Calculated properties

Calculations on a (100)-oriented PbIn2S4 surface (space group Pnma) (same facet, different termination) with r²SCAN yield a surface formation energy of 0.44 J/m². Calculations on the (001) surface of Sr4Ag2HgCd3V6O24 (space group C2/c) with r²SCAN (remark: may be polar) yield a surface formation energy of 0.80 J/m². With PBEsol against the same mixture relaxed again, we obtain for Ba2SrC6F5 (space group P-6m2) (compare: mixture) a PBEsol energy relative to the mixture of competing phases of 44 meV per atom. With r²SCAN, we obtain for InZr3N4 (space group R-3m) an enthalpy of formation of -1.36 eV atom⁻¹. Calculations on BeSnP2 (space group P-4m2) (temperature: 300, grain: 20) with r²SCAN yield a lattice contribution to the c-axis thermal conductivity at 300 K from Boltzmann transport theory at the r2SCAN level of 29.79 W m-1 K-1. With r²SCAN, we obtain for Mg2ThS4 (space group Imma) an enthalpy of formation of -1.83 eV atom⁻¹. Calculations on NbBeB (space group P63/mmc) with r²SCAN yield a bulk modulus of 235 GPa. Calculations on CdSc2O4 (space group Pnma) with r²SCAN yield a G of 67 GPa and a Young's modulus of 179 GPa. With Boltzmann equation in r2SCAN, we obtain for HgZn2S3 (space group Fdd2) a wave-like tunneling fraction of the lattice thermal conductivity at 300 K from the Boltzmann transport equation with r2SCAN of 11.22 %, a max-to-min anisotropy ratio of the phonon thermal conductivity at 300 K from r²SCAN BTE calculations of 1.25, a minimum over directions of the lattice thermal conductivity κ_l at 300 K from r2SCAN Boltzmann transport of 1.50 W m-1 K-1, a ⟨Γ/ω⟩ (phonon BTE, r2SCAN, 300 K) of 2.18 % and a direction-averaged lattice contribution to the thermal conductivity at 300 K from Boltzmann transport theory at the r2SCAN level of 1.69 W m-1 K-1. With r²SCAN, we obtain for Ge2ON2 (space group Amm2) a mass density of 4.09 g/cm3, an energy above the convex hull of competing phases of 50 meV per atom and a cohesive energy (E_coh) of 4.65 eV atom⁻¹. Experimentally, BeS (F-43m) has a cohesive energy of 199.7 kcal/mol. Experimentally, BeS (ZnS type, F-43m) has a density of 2.36 g/cm³. With r²SCAN, we obtain for beryllium sulfide (space group P63mc) a mass density of 2.36 g/cm3, an energy above the convex hull of competing phases of -1218 meV per atom and a cohesive energy (E_coh) of 4.60 eV atom⁻¹. With r²SCAN, we obtain for Cu4Zn5Al (space group R-3m) a volume of 12.8 Å3/atom. With HSE, we obtain for KNaGdScS4 (space group P21/c) a theoretical minimum vertical gap between the valence and conduction bands of 3.00 eV. Measurements on HgTe (F-43m) find a volume of 33.50 Å³/atom (diffraction). With r2SCAN+rVV10, we obtain for NaCl-type mercury telluride a volume of 27.6 Å3/atom. Calculations on the (331) surface of WFe2Zn (space group Fm-3m) with r²SCAN yield an E_vac − E_F of 4.54 eV. Calculations on BaPtF4 (space group I4/mcm) with HSE yield a theoretical minimum vertical gap between the valence and conduction bands of 4.24 eV and a theoretical E_g^SOC of 4.06 eV. With r2SCAN+rVV10, we obtain for CsYCoS3 (space group Cmcm) an enthalpy of formation of -1.62 eV atom⁻¹. Calculations on a (110)-oriented Sr4Ga8Ge15 surface (space group I-42m) with r2SCAN+rVV10 yield a surface formation energy of 1.05 J/m². With r²SCAN, we obtain for SmPd5Au4 (space group Cmmm) an electron-phonon resistivity at 300 K of 8.9 uOhm cm. Calculations on VTc3 (space group Fm-3m) with r²SCAN yield a net magnetic moment μ of 0.17 μB per atom. Experimentally, ZrW2O8 (P213) has a density of 5.08 g/cm³. With r²SCAN, we obtain for cubic zirconium tungstate (space group P213) a mass density of 4.99 g/cm3, an energy above the convex hull of competing phases of 47 meV per atom and a cohesive energy (E_coh) of 6.69 eV atom⁻¹. With GGA-PBEsol, we obtain for a (111)-oriented Cu3Al surface (space group I4/mmm) a surface formation energy of 1.76 J/m². With HSE, we obtain for LiCu5V2S8 (space group P-42m) a theoretical band-gap energy of 2.00 eV. With r²SCAN, we obtain for Li2CaO2 (space group P-3m1) a theoretical band-gap energy of 5.29 eV. In the lab, HgF2 (Fm-3m) shows a formation enthalpy of -105 kcal/mol, or -1.52 eV/atom (298 K). Calculations on mercuric fluoride (space group Fm-3m) with r²SCAN yield an enthalpy of formation of -1.61 eV atom⁻¹. With Boltzmann equation in the hybrid HSE06, with Ga's mass set to 27, we obtain for GaAlO3 (space group R-3) (temperature: 300, mass of: Ga, mass: 27.0) an average lattice thermal conductivity at 300 K from the Boltzmann transport equation (HSE06, mass of one element changed) of 23.02 W m-1 K-1, a κ_L along the highest-κ_L direction with one element's mass modified (BTE, HSE06, 300 K) of 23.15 W m-1 K-1, a smallest principal value of the HSE06 BTE lattice thermal conductivity tensor at 300 K with the mass of one element artificially altered of 22.76 W m-1 K-1, a lattice thermal conductivity anisotropy ratio κ_max/κ_min at 300 K (BTE, HSE06, one element's mass changed) of 1.02, an average isotopically pure lattice thermal conductivity at 300 K (BTE, HSE06, atomic mass of one element changed) of 23.11 W m-1 K-1 and a mean relative phonon linewidth at 300 K (BTE, HSE06, one element's mass changed) of 1.07 %. With r²SCAN, we obtain for Tl2AgInSb2Te2Se4 (space group C2/m) a mass density of 7.02 g/cm3 and a cohesive energy (E_coh) of 2.80 eV atom⁻¹. With r²SCAN, we obtain for PbSi2O6 (space group P-31m) an electronic contribution to the dielectric constant from r2SCAN of 4.68. Calculations on CoMn3N4 (space group I4/mmm) with r²SCAN yield a net magnetic moment μ of 0.00 μB per atom. Calculations on NdWN3 (space group Pna21) with HSE (remark: 4f levels left out) yield a theoretical band-gap energy of 1.79 eV. Experiment gives Al2SiO5 (Pnma) a thermal conductivity of 10.8 W/(m K) (polycrystal, 97% dense, 308 K, steady-state). Calculations on Al2SiO5 (space group I41/amd) (temperature: 300) with Boltzmann equation in r2SCAN yield a direction-averaged lattice contribution to the thermal conductivity at 300 K from Boltzmann transport theory at the r2SCAN level of 18.84 W m-1 K-1, a r2SCAN phonon thermal conductivity κ_ph in the direction of poorest heat conduction at 300 K of 9.40 W m-1 K-1, a max-to-min anisotropy ratio of the phonon thermal conductivity at 300 K from r²SCAN BTE calculations of 2.52, a ⟨Γ/ω⟩ (phonon BTE, r2SCAN, 300 K) of 1.60 % and a wave-like tunneling fraction of the lattice thermal conductivity at 300 K from the Boltzmann transport equation with r2SCAN of 5.49 %. With r²SCAN, we obtain for KNaCa2W2Re2O16 (space group P2) an enthalpy of formation of -2.43 eV atom⁻¹.